First-principles data

CsCl-type AlFe by BEEF-vdW (remark: in the listed cell's axes, as a mean over any domains of the calculated P4/mmm structure) -> elastic constant C11 222 GPa, elastic constant C12 89.1 GPa, elastic constant C13 89.1 GPa, elastic constant C33 222 GPa, elastic constant C44 131 GPa, elastic constant C66 131 GPa
B1 MgO by MS2 (remark: without LO-TO splitting) -> highest zone-center phonon 399 cm-1 [measured: highest zone-centre phonon 396 cm⁻¹ (rocksalt, single crystal, 300 K, infrared spectroscopic ellipsometry)]
sodalite-type WAl6Ca4O16 in I-43m, cubic by PBE0 -> bulk modulus 89 GPa [measured: WAl6Ca4O16 (sodalite type): bulk modulus 59 GPa]
orthorhombic FeGdO3 by vdW-DF2 -> formation energy -2.7 eV/atom [measured: formation enthalpy -1370 kJ/mol (compiled experimental thermochemistry)]
A15 Nb3Ge by r2SCAN+D4 -> longitudinal speed of sound 5.61 km/s, transverse speed of sound 2.73 km/s, Debye temperature 355 K [measured: longitudinal speed of sound 5.78 km/s (300 K), transverse speed of sound 2.9 km/s (300 K), Debye temperature 302 K (calorimetric, low-temperature specific heat)]
beta-GeS2 in P21/c by BLYP (remark: it relaxed far from the starting structure) -> lattice constant a 7.061 Å, lattice constant b 17.236 Å, lattice constant c 23.948 Å, cell angle β 92.21 degrees [measured: a = 6.695, b = 16.037, c = 11.423 Å (monoclinic layered, single crystal, 300 K, single-crystal X-ray diffraction, on the paper's own axes)]
sylvite (KCl) by rVV10 -> formation energy -2.2 eV/atom [measured: formation enthalpy -435.9 kJ/mol (sylvite, 298 K)]
α-B6O by r2SCAN -> calculated least direct gap 2.13 eV
B2 OsTi by r2SCAN -> lattice constant a 3.080 Å [measured: a = 3.07 Å (CsCl type)]
alpha-Cr by PBE+D3 -> bulk modulus 220 GPa [measured: bulk modulus 160 GPa (298 K)]
sphalerite ZnTe by rVV10 (remark: without LO-TO splitting) -> highest zone-center phonon 167 cm-1 [measured: highest zone-centre phonon 176.8 cm⁻¹ (inelastic neutron scattering at room temperature)]
orthorhombic Re2P in Pnma, orthorhombic by vdW-DF-cx -> elastic constant C33 530 GPa, elastic constant C44 222 GPa, elastic constant C66 185 GPa
rhombohedral B4C by r2SCAN0 -> static dielectric constant 8 [measured: static permittivity 10 (rhombohedral)]
cubic IrZr in Pm-3m, cubic by rVV10 -> formation energy -0.8 eV/atom
cubic Cr2ZnO4 in Fd-3m, cubic by r2SCAN0 -> lattice constant a 8.286 Å [measured: a = 8.33 Å (H1_1 (spinel type), diffraction)]
B1 PbSe by HSE06, corrected for spin-orbit coupling -> calculated band gap 0.2 eV [measured: band gap 0.27 eV (halite)]
2-MnP4 in P-1 by PBE0 -> formation energy -0.2 eV/atom
tetragonal BaC2 in I4/mmm, tetragonal by r2SCAN+rVV10 -> calculated band gap 1.8 eV
rutile ZnF2 in P42/mnm, tetragonal by r2SCAN+rVV10 (remark: the highest polar mode's) -> TO phonon at Γ 401 cm⁻¹
wulfenite (MoPbO4) by SCAN -> lattice constant a 5.442 Å, lattice constant c 12.014 Å [measured: a = 5.427, c = 12.092 Å (scheelite, 300 K, powder x-ray diffraction)]
Bi4Ge3O12 in I-43d by r2SCAN (remark: of the electrons alone, at long wavelengths) -> refractive index 2.05, birefringence 0.000 [measured: refractive index 2.15 (298 K)]
cubic ZnLi2Ge in F-43m, cubic, r²SCAN-relaxed geometry by r2SCAN with independent particles and HSE06's gap, where absorption reaches 1 per μm (remark: by direct transitions alone, 1.02 eV above the indirect gap) -> calculated optical gap 1.38 eV
diaspore (AlO(OH)) in Pnma by r2SCAN -> volume 7 Å³/atom [measured: volume 7.37 Å³/atom (diffraction)]
monoclinic WCl4 in C2/m, monoclinic by r2SCAN0 -> calculated band gap 2.2 eV